Simulation summary

| crystal | symmetry | system | method | volume per atom [A^3/atom] | experiment |
|---|---|---|---|---|---|
| Sc4PAsBiSb | P2/m | - | r2SCAN+SOC | 22.7 | - |
| Ti4WRu3 | P4/mmm | - | HSEsol | 14.3 | - |
| InPbSb | P3m1 | - | r2SCAN-L | 31.7 | - |
| Li4TiS4 | I-42m | - | HSE12s | 20.4 | - |
| MgCdZn4S6 | Pmm2 | - | PET-OMat-S+D3(BJ) (machine-learned potential) | 20.8 | - |
| Pb2Fe2OS2F2 | I4/mmm | - | BEEF-vdW | 17.2 | - |
| HfRh2Cu | P4/mmm | - | LDA | 14.0 | - |
| ScHfMo4 | F-43m | pressurized to 10 GPa | PBEsol | 16.7 | - |
| Cu2HgO4 | I41/amd | - | r2SCAN+D4 | 12.2 | - |
| KLi2P | R3m | - | r2SCAN | 23.5 | - |
| SrPtCuZn | R3m | uniaxially strained by +0.8% along [1-100] | PBEsol | 21.0 | - |
| orthorhombic zinc germanium dinitride | - | uniaxially strained by -1% along [100] | r2SCAN | 11.3 | unstrained ZnGeN2 (Pna21): volume = 11.40 Å³/atom (diffraction) |
| InGaS3 | Cmc21 | -0.75% biaxial strain in the (010) plane | HSE06+D3 | 22.4 | - |
| FrRb2TaO4 | I-42m | (001) biaxial strain, ε = -1% | r2SCAN+D3(BJ)-ATM | 23.4 | - |
| NbS | P-6m2 | - | PET-OMat-S (machine-learned potential) | 15.8 | volume = 15.55 Å³/atom (diffraction) |
| Nb5W | Cmmm | - | HSE06 | 17.4 | - |
| Ti2ZnAl | I4/mmm | - | LAK | 16.2 | - |
| Fr2AsOCl4F | I4mm | uniaxially strained by -0.8% along [001] | HSE06 | 30.8 | - |
| FeIr5 | Cmmm | uniaxially strained by -1.2% along [100] | PBEsol | 13.5 | - |
| skippenite (Bi2Se2Te) | R-3m | (0001) biaxial strain, ε = -1.5% | r2SCAN+D3(BJ) | 30.4 | unstrained Bi2Se2Te (R-3m): volume = 29.43 Å³/atom (diffraction) |
| InGaS2Se | Cm | (001) biaxial strain, ε = +2.25% | r2SCAN | 25.9 | - |
| Pb2SeTe | C2/m | - | GFN1-xTB (tight binding) | 27.8 | - |
| BaZnGa | P-6m2 | - | HISS | 29.6 | - |
| In4Sn2TeS | I-4 | - | r2SCAN | 33.7 | - |
| SrPd2Si2 | I4/mmm | - | PBEsol | 18.1 | - |
| Zr2Si (dizirconium silicide) | I4/mcm | - | LDA | 18.4 | volume = 19.29 Å³/atom (diffraction) |
| ZrIn2Ga | I4/mmm | pressurized to 1 GPa | PET-MAD-S 1.6 (machine-learned potential) | 20.2 | - |
| CsKPb2O3 | C2 | - | MACE-MPA-0 (machine-learned potential) | 26.2 | - |
| MoNb2CN2 | I4/mmm | - | r2SCAN-L | 10.8 | - |
| W2AuPd3 | Pmm2 | +0.8% uniaxial strain along [001] | r2SCAN+D3(BJ)+SOC | 15.0 | - |
| K3OI | Pm-3m | - | SevenNet-0 (machine-learned potential) | 30.8 | volume = 29.49 Å³/atom (diffraction) |
| CaZnAl | P-62m | - | HISS | 21.7 | - |